{"formula": "Pd2CuSn", "sg": "P4/mmm", "xc": "DFT-r2SCAN", "V/N [Å³ per atom]": 15}
{"formula": "K2CdSnI6", "sg": "R3", "case": "+1% biaxial strain in the (0001) plane", "xc": "DFT-PBEsol", "electron band mass [m_e]": 0.37}
{"formula": "Mg2PN3", "sg": "Cmc21", "case": "-2.4% biaxial strain in the (100) plane", "xc": "DFT-HSE06", "lattice constant a [angstrom]": 9.874, "unit-cell parameter b [angstrom]": 5.506, "lattice parameter c [angstrom]": 4.580, "volumetric mass density [g cm⁻³]": 3.244, "mean nearest-neighbour distance [angstrom]": 1.764, "shortest N–X distance (X in the first shell) [angstrom]": 1.609, "experiment": "Mg2PN3 (Cmc21): a = 9.759, b = 5.635, c = 4.743 Å (diffraction, on the paper's own axes)"}
{"formula": "Yb3InC", "sg": "Pm-3m", "case": "-1.5% uniaxial strain along [111]", "xc": "DFT-r2SCAN", "remark": "doubtful: two programs disagree under PBEsol", "average DOS within approximately ±0.2 eV of the Fermi level [states/eV per atom]": 1.384, "uniaxial normal stress (compression negative) [GPa]": -0.830}
{"formula": "Ca2MoO4", "sg": "I4/mmm", "case": "on the lattice of Sr2MoO4", "xc": "DFT (LDA)", "calculated E_gap [eV]": 0.0}
{"formula": "K3In2Br5", "sg": "I4/mmm", "case": "-3.6% biaxial strain in the (100) plane", "xc": "PET-OMat-S (machine-learned potential)", "elastic strain energy [meV atom⁻¹]": 8.586, "half-trace of the in-plane stress tensor (compression negative) [GPa]": -1.067}
{"formula": "stillwellite-type calcium borophosphate", "xc": "DFT-PBEsol", "threshold energy for strong absorption (10 per micrometer) [eV]": 7.106, "reflectance (589 nm) [%]": 7.669, "refractive index at 589 nm": 1.766, "extinction coefficient k at 589 nm": 0.000, "refractive index at 193 nm": 2.119, "extinction coefficient k at 193 nm": 0.016}
{"formula": "FePb", "sg": "P6/mmm", "case": "spins up-up-down", "xc": "DFT-r2SCAN", "magnetization M [μ_B/atom]": 0.5}
{"formula": "Co4Pd3Ru", "sg": "Immm", "xc": "DFT-r2SCAN", "V/N [Å³ per atom]": 13}
{"formula": "Ru5Ir", "sg": "Amm2", "case": "on the lattice of Fe5Ir", "xc": "DFT-HSE06", "calculated E_gap [eV]": 0.0}
{"formula": "Ga5Al2As5Sb2", "sg": "R3m", "case": "+1.5% uniaxial strain along [0001]", "xc": "DFT-PBEsol", "elastic strain energy [meV atom⁻¹]": 1.887, "uniaxial normal stress (compression negative) [GPa]": 1.720}
{"formula": "BaFeRhO6", "sg": "P312", "case": "at 1.5 GPa", "xc": "DFT (LDA)", "V/N [Å³ per atom]": 13}
{"formula": "Zn4MnSe4Te", "sg": "I-4", "case": "on the lattice of Cd4MnSe4Te", "xc": "r2SCAN+rVV10", "magnetization M [μ_B/atom]": 0.5}
{"formula": "Sr2ScRuO6", "sg": "P4/mmm", "xc": "DFT-r2SCAN", "E_f [eV/atom]": -2.6}
{"formula": "CrPt5P", "sg": "P4/mmm", "case": "spins ferromagnetic", "xc": "r2SCAN-L", "remark": "doubtful: it includes the strain energy of another functional's geometry", "E_f [eV/atom]": -0.3}
{"formula": "U2NiZnSn2", "sg": "P-6m2", "xc": "DFT-HSE06", "remark": "doubtful: it includes the strain energy of another functional's geometry", "E_f [eV/atom]": -0.3}
{"formula": "delta-tantalum(III) nitride", "sg": "Fm-3m", "case": "at 2.5 GPa", "xc": "DFT-r2SCAN", "calculated E_gap [eV]": 0.0, "experiment": "TaN (NaCl type, Fm-3m) at ambient pressure: band gap 0 eV (a metal, no gap)"}
{"formula": "Ti2HfMoC4", "sg": "C2/m", "xc": "rMS-RPBEl", "remark": "doubtful: it includes the strain energy of another functional's geometry", "E_f [eV/atom]": -0.7}
{"formula": "BeCdHgSe3", "sg": "P3m1", "case": "-1% biaxial strain in the (0001) plane", "xc": "ωB97X", "calculated direct gap Eg,dir [eV]": 5.605}
{"formula": "Sc4AuHgC2", "sg": "P-6m2", "xc": "MS-B86bl", "E_f [eV/atom]": -0.6}
{"formula": "Be3HgSe4", "sg": "P-43m", "xc": "DFT-r2SCAN", "electron band mass [m_e]": 0.16}
{"formula": "BaCo3Cu2", "sg": "P6/mmm", "xc": "DFT-HSE06", "E_f [eV/atom]": 0.1}
{"formula": "CuYS2", "sg": "P-4m2", "xc": "DFT (LDA)", "calculated E_gap [eV]": 1.2}
{"formula": "Fe3Co2", "sg": "I4/mmm", "xc": "DFT-PBEsol", "DOS spin polarization near EF [%]": -41.71, "maximum spin magnetic moment on a single atom [Bohr magnetons]": 2.531, "magnetocrystalline anisotropy energy (positive for an easy axis) [meV atom⁻¹]": -0.059, "uniaxial magnetocrystalline anisotropy constant Ku (positive for easy axis) [MJ/m³]": -0.868, "element-resolved orbital moment for the most magnetic element [Bohr magnetons]": 0.049, "experiment": "Fe0.6Co0.4 (alloy): magnetic anisotropy constant 0.0045 MJ/m³ (293 K, K1; composition in %)"}
{"formula": "ordered Hf0.5Zr0.5Mo2O8", "sg": "C2/m", "case": "+3% uniaxial strain along [100], other dimensions held", "xc": "DFT-HSE06", "calculated E_gap [eV]": 4.4}
{"formula": "dimagnesium titanate (Mg2TiO4)", "sg": "P4322", "xc": "DFT-r2SCAN", "volumetric mass density [g cm⁻³]": 3.559, "mean nearest-neighbour distance [angstrom]": 1.952, "lattice constant a [angstrom]": 5.974, "lattice parameter c [angstrom]": 8.393, "first-shell ⟨d⟩ at the Mg site [angstrom]": 2.038, "experiment": "density 3.52 g/cm³ (tetragonal), a = 5.974, c = 8.414 Å (tetragonal qandilite, low-temperature form synthesized at 773 K)"}
{"formula": "PbGa2Te4", "sg": "Cccm", "xc": "DFT-PBEsol", "electron band mass [m_e]": 0.14}
{"formula": "C16H28CuN2O2", "sg": "C2/c", "xc": "HSE06+D3", "V/N [Å³ per atom]": 9, "experiment": "volume 9.14 Å³/atom (173 K, diffraction)"}
{"formula": "NiAs-type IrSn", "sg": "P63/mmc", "xc": "LAK", "average DOS within approximately ±0.2 eV of the Fermi level [states/eV per atom]": 0.375, "mean Fermi speed [10⁵ m/s]": 8.206}
{"formula": "CoCu4In", "sg": "F-43m", "case": "+0.8% biaxial strain in the (001) plane", "xc": "mBEEF", "remark": "doubtful: the cells may be in different spin or electronic states, so their differences needn't come from the stated change", "magnetization M [μ_B/atom]": 0.3}
{"formula": "Ga2CS", "sg": "I-42d", "xc": "DFT-r2SCAN", "volumetric mass density [g cm⁻³]": 4.820, "lattice constant a [angstrom]": 5.074}
{"formula": "B2 IrAl", "sg": "Pm-3m", "case": "+0.75% uniaxial strain along [001]", "xc": "DFT-PBEsol", "V/N [Å³ per atom]": 13}